Compound; Space group; Case; Functional; Remark; Result; experimental value
trigonal NbWSe2Te2; P3m1; neutral Te vacancy defect (next to 3 Nb), vs. pure elements, 24 atoms/cell; PBE+D3(BJ); -; formation enthalpy 2.00 eV; -
hexagonal CsCoCl3; P6_3/mmc; -; optB88-vdW; doubtful; "mean density of states in a window of roughly ±0.4 eV centred on E_F 0.564 states/eV per atom; spin polarisation near the Fermi level -88.47 %"; -
rhombohedral Ga2Al2P3As; R3m; neutral P self-interstitial, 32-atom host supercell; DFT-PBEsol; -; maximum host-atom displacement Δr_max 1.323 angstrom; -
(010) orthorhombic Ta2AsP surface; Imm2; film thickness 3.4 Å; SevenNet-0 (machine-learned potential); -; γ_surf 1.54 J m⁻²; -
(110) cubic CaHfIrZn surface; F-43m; film thickness 7.0 Å; DFT-PBEsol; -; γ_surf 1.05 J m⁻²; -
orthorhombic MgZn4S3O2; Imm2; -; DFT-PBEsol; -; enthalpy of formation -1.19 eV/atom; -
tetragonal B2PAs; P-4m2; neutral B vacancy defect, 32-atom host supercell; HSEsol; -; computed E_LUMO − E_HOMO 0.000 eV; -
In2SeS; Cm; sheet, 2 layers; optB88-vdW; doubtful; EA 4.79 eV; -
(110) cubic InBi surface; F-43m; film thickness 4.8 Å; DFT-r2SCAN; -; ionization energy 4.59 eV; -
ZrTi3O8; Pm; Nb substituting for Ti (site 3 of 3), 1 in 6; LAK; doubtful: the moment doesn't fit the electron count, so bands are partly filled on this k-mesh; "total spin magnetic moment of the cell 0.778 μ_B; largest atomic spin magnetic moment 0.231 μ_B"; -
4H-SnS2; P63mc; sheet, 1 layer; HSE06@PBE; -; ionization energy 7.31 eV; SnS2 (P-3m1): ionisation energy = 6.44 eV (single crystal, 300 K, slight surface contamination, possible band bending, XPS)
zinc-blende BP; F-43m; Si at the P position, substitution level 1/27; DFT-PBEsol; doubtful: it includes the strain energy of another functional's geometry; energy of substitution 1.81 eV; -
trigonal SnGe4Si; P3m1; -; r2SCAN+D3(BJ)-ATM; -; cell volume per atom 24.0 Å3/atom; -
SrIn2As2; P63/mmc; P substituting for As, 1 in 12; PBE0@PBE; doubtful: the k-points may have missed a band edge, or a crossing of bands; "computed width of the largest electronic gap close to E_F 0.324 eV; computed E_LUMO − E_HOMO 0.324 eV"; -
tetragonal WGeSi; I4mm; -; RPBE; -; "mean density of states in a window of roughly ±0.2 eV centred on E_F 0.189 states/eV per atom; ⟨v_F⟩ 4.728 10⁵ m/s"; -
orthorhombic Zr3HfSe8; Pmm2; 2D slab, 2L; HSE06@PBE; -; computed minimum direct energy gap 1.690 eV; -
(001) δ-HfN surface; -; film thickness 15.9 Å; AM05; -; E_vac − E_F 2.00 eV; HfN (Fm-3m): work function = 3.7 eV
monoclinic IrRh2Al3; C2/m; Cd at the Al position (next to 2 Ir and 6 Rh), substitution level 1/12; TPSS; doubtful: it includes the strain energy of another functional's geometry; energy of substitution 2.13 eV; -
CdCl2; R-3m; -; HSE06@PBE; -; computed bandgap 4.77 eV; band gap = 6.4 eV (single crystal, near-normal-incidence reflectance)
SnO; -; In at the Sn position in a sheet, doped with 5.56% indium; DFT-PBE; -; E_vac − E_F 4.62 eV; -
monoclinic SnGe6Si3; Cm; B at the Si position (site 1 of 3), substitution level 1/9; PET-MAD-S 1.6 (machine-learned potential); -; energy of substitution 0.62 eV; -
tetragonal TiNbO4; I-4m2; -; DFT-PBEsol; doubtful; "mean density of states in a window of roughly ±0.4 eV centred on E_F 0.500 states/eV per atom; spin polarisation near the Fermi level 40.85 %"; -
Te-I; -; Sb on a lattice site, doped with 5.56% antimony; rev-vdW-DF2; -; computed E_LUMO − E_HOMO 0.000 eV; -
B6N5P; R3; O substituting for N (site 2 of 3), 1 in 20; DFT (LDA); -; "total spin magnetic moment of the cell 1 μ_B; largest atomic spin magnetic moment 0.192 μ_B"; -
BiSbSeTe2; R3m; sheet, 1 layer; PBE+D3(BJ); doubtful: differences from other cells or methods may come from unequal k-meshes, smearings or other settings; directional harmonic mean hole mass ⟨1/m_h*⟩⁻¹ 0.284 m_0; -
InTe; R3m; sheet, 2 layers; PBEsol+D3(BJ); -; cleaving energy 0.56 J m⁻²; -
trigonal TiNbC; P3m1; neutral Nb vacancy defect, 27-atom host supercell; DFT-r2SCAN; -; mean density of states in a window of roughly ±0.4 eV centred on E_F 0.746 states/eV per atom; -
(110) tetragonal Cs2BrI surface; P4/mmm; film thickness 12.4 Å; DFT-PBEsol; -; γ_surf 0.14 J m⁻²; -
rhombohedral PbCdSSe; R3m; -; DFT (LDA); -; incompressibility 66 GPa; -
tetragonal Ca3LaSi8; P-4m2; Al at the Si position (site 1 of 4), doped with 6.25% aluminum; DFT (LDA); -; mean density of states in a window of roughly ±0.4 eV centred on E_F 0.322 states/eV per atom; -
Si3GeO8; Cmmm; Al substituting for Si (site 2 of 2), 1 in 6; PBE+D3; doubtful: it includes the strain energy of another functional's geometry; energy of substitution 0.53 eV; -
antifluorite Li2O; -; neutral Li vacancy defect, Li-rich limit, 48-atom supercell; MS2; doubtful: it includes the strain energy of another functional's geometry; formation enthalpy 3.71 eV; -